DFT results

Within HSE06@PBE, a (100)-oriented surface of PdCs2I6 (I4/mmm, No. 139) (4.4 Å film) is found to have an ionisation energy of 6.37 eV.
A (10-10)-oriented surface of hcp Fe (P63/mmc, No. 194) (4.3 Å film) was studied in revPBE (remark: doubtful), where its DOS near EF (about ±0.2 eV) equals 2.112 states/eV per atom.
Within GGA-PBE, a (001)-oriented surface of rock-salt CaSe (14.7 Å film) (remark: doubtful: it includes the strain energy of another functional's geometry) is found to have a surface energy per unit area of 0.37 J/m².
Within GGA-PBEsol, the point defect Sc_In (q = 0) in Ga2InSc3N6 (P3m1, No. 156) (48-atom cell, from the pure elements) is found to have an E_f of -4.47 eV.
Within EAM (force field), a (110)-oriented surface of Heusler AlNi2Ti (6.3 Å film) is found to have a surface energy per unit area of 1.42 J/m².
Within DFT-LDA, rutile GeO2 (P42/mnm) is found to have a calculated band-gap energy of 1.73 eV. Experiment gives it a band gap of 4.68 eV (rutile, 10 K, optical absorption).
Within SevenNet-0 (machine-learned potential), SrCu2O2 (I41/amd) is found to have a volume of 15.0 Å³/atom.
The point defect Va_Cr (q = 0) in CrWSe4 (P-6m2, No. 187) (24-atom cell) was studied in rev-vdW-DF2 (remark: doubtful: the moment doesn't fit the electron count, so bands are partly filled on this k-mesh), where its net spin magnetisation per cell equals 2.941 μ_B and its maximum spin magnetic moment on a single atom equals 1.062 μ_B.
A (11-20)-oriented surface of HgCdSTe (R3m, No. 160) (8.7 Å film) was studied in HSE, where its calculated band-gap energy equals 1.70 eV.
Within GGA-PBEsol, the point defect Se_I (2-fold site) in Ag2TlI3 (Cmcm, No. 63) (1 in 12) is found to have a net spin magnetisation per cell of 1 μ_B and a maximum spin magnetic moment on a single atom of 0.252 μ_B.
Within GGA-PBE, a (11-20)-oriented surface of ordered Na0.5K0.5Cl (R-3m, No. 166) (10.6 Å film) is found to have a surface energy per unit area of 0.25 J/m².
Within GGA-PBE, a (010) film of TaMo (about 9 Å thick ({110} on the underlying cubic axes), with W for the outermost Ta) is found to have a workfunction of 4.59 eV.